PbO, sheet; LDA; calculated band gap 2.40 eV
Lu$_2$AgTl [Fm-3m, no. 225]; PBEsol; volume 23.1 Å³/atom
B$_3$Al$_3$N$_4$P$_2$ [Cm, no. 8]; PBEsol; mean electron mass 0.73 m_e
stannite Cu$_2$ZnSiS$_4$; LDA; mean electron mass 0.21 m_e
In$_2$GaP$_2$As [Imm2, no. 44]; PBEsol; lattice constant a 4.104 Å; lattice constant b 12.27 Å; lattice constant c 5.811 Å; density 4.950 g/cm³; mean distance to the nearest neighbour 2.437 Å
alpha-NaOH [Cmcm, no. 63], +1.5% isotropic strain within the (001) plane; r2SCAN (remark: doubtful); shortest distance from Na to its first shell of neighbours 2.278 Å
monoclinic ordered CdS0.25Se0.25Te0.5 [Pm, no. 6], (001) biaxial strain, ε = -2.4%; HSE06; calculated band gap 0.68 eV
Be$_3$MgO$_4$ [I-42m, no. 121]; r2SCAN; volume 7.9 Å³/atom
ordered Ti$_{0.5}$Hf$_{0.5}$O$_2$ [Pnc2, no. 30], in the SnHfO$_4$ lattice; PBEsol; mean distance to the nearest neighbour 1.948 Å; mean distance from the Ti site to its 6 nearest neighbours 2.046 Å
K$_2$PtC$_2$ [P-3m1, no. 164]; PBE (remark: without LO-TO splitting); top optical phonon 1782 cm-1; vs experiment: highest zone-centre phonon 1840 cm⁻¹ (powder, Raman)
romarchite (SnO), -2.25% isotropic strain within the (001) plane; PBE+D3; density of states within about 0.2 eV of the Fermi level 0.038 states/eV per atom; energy relative to the unstrained cell 9.613 meV/atom; mean in-plane stress, positive in tension -3.771 GPa
Ni$_2$MgGe [Fm-3m, no. 225]; MACE-MPA-0 (machine-learned potential); shear modulus (Hill average) 31.73 GPa; Young's modulus (Hill average) 87.63 GPa; elastic constant C11 142.5 GPa; elastic constant C12 112.8 GPa; elastic constant C44 52.49 GPa; Poisson's ratio (Hill average) 0.381